Computed values

In experiments on LiO (P63/mmc), the optical gap is 3.0 eV (powder, 295 K, UV/Vis diffuse reflectance). BEEF-vdW predicts that lithium peroxide (P-62m) has a calculated band gap of 1.91 eV.
AM05 predicts that BaLaCuO4 (I4mm) (+2% biaxial strain in the (001) plane) has a calculated band gap of 0.00 eV.
HSE12s+SOC predicts that Ti₆TaMoGe₄ (C2/m) has a calculated band gap of 0.00 eV.
LAK gives BiSbS₂Br₂ (P-1) a calculated band gap of 1.98 eV.
HSE06 hybrid DFT gives LaZnGa (P6₃/mmc) a calculated band gap of 0.00 eV.
HSE06 hybrid DFT predicts that Ca₂AlTaO₆ (Fm-3m) (in the Sr₂AlTaO₆ lattice) has a calculated band gap of 5.13 eV.
optB88-vdW gives MoSiGe (P3₂12) (P = 6 GPa) (remark: doubtful: the gap is so narrow that the bands may be crossed or inverted) a calculated band gap of 0.04 eV.
HSE06 hybrid DFT gives CaAg3Ga2 (Cmmm) (+2% biaxial strain in the (001) plane, other dimensions held) a calculated band gap of 0.00 eV.